Calculated properties

According to PW91, Zr3CN2 (space group C2/m) (remark: doubtful: it includes the strain energy of another functional's geometry) has a formation energy of -1.56 eV per atom.
At the optB88-vdW level, intermetallic Y2FeAl3 (space group R-3m) shows a magnetic moment of 0.34 μB per atom.
According to MACE-MPA-0 (machine-learned potential), TiHfCN (space group R3m) (+3.6% uniaxial strain along [0001]) has a volume of 11.3 Å³ per atom.
At the r2SCAN meta-GGA level, CsW3Cl9 (cesium tungsten chloride) (space group P-3) ((0001)-plane biaxial strain: -0.8%) shows a volume of 26.4 Å³ per atom.
According to DFT (PBEsol), calcite-type InBO3 ((0001)-plane biaxial strain: -0.5%) has a static dielectric constant of 10.0.
Experiment gives SiO2 (P42/mnm) an optical gap of 8.75 eV (single crystal, 290 K, optical absorption threshold). At the GW (G₀W₀@LDA) level, stishovite (SiO2) (space group P4_2/mnm) shows a calculated smallest direct gap of 8.039 eV.
According to PBE+D3(BJ), HfW3S4Se4 (space group P-6m2) has a calculated band gap of 0.00 eV.
According to r2SCAN meta-GGA, AlAsO4 (space group P3121) (+1.6% uniaxial strain along [0001]) has a calculated smallest direct gap of 4.421 eV.
At the PET-OMat-S (machine-learned potential) level, WMoSi4 (tungsten molybdenum silicide) (space group P2) ((001)-plane biaxial strain: +3%) shows an energy relative to the unstrained cell of 23.16 meV/atom and a mean in-plane stress, positive in tension of 8.463 GPa.
Experiment gives unstrained Cu2PbGeS4 (P31) a smallest direct gap of 1.78 eV (powder, diffuse reflectance). According to DFT (PBEsol), Cu2PbGeS4 (space group I-4) (+1.2% biaxial strain in the (001) plane) has a calculated smallest direct gap of 0.835 eV.
In experiments on FeBO3 (R-3c), the ordered moment is 4.7 μB (for Fe, 77 K). At the AM05 level, calcite-type FeBO3 (space group R-3c) (remark: not the ground state) shows a density of states within about 0.2 eV of the Fermi level of 0.641 states/eV per atom, a spin polarisation near the Fermi level of -27.72 % and a largest spin moment on one atom of 3.888 μB.
According to PBE+D3, Si8C7Ge (space group Pm) (remark: doubtful: it includes the strain energy of another functional's geometry) has a formation energy of -0.05 eV per atom.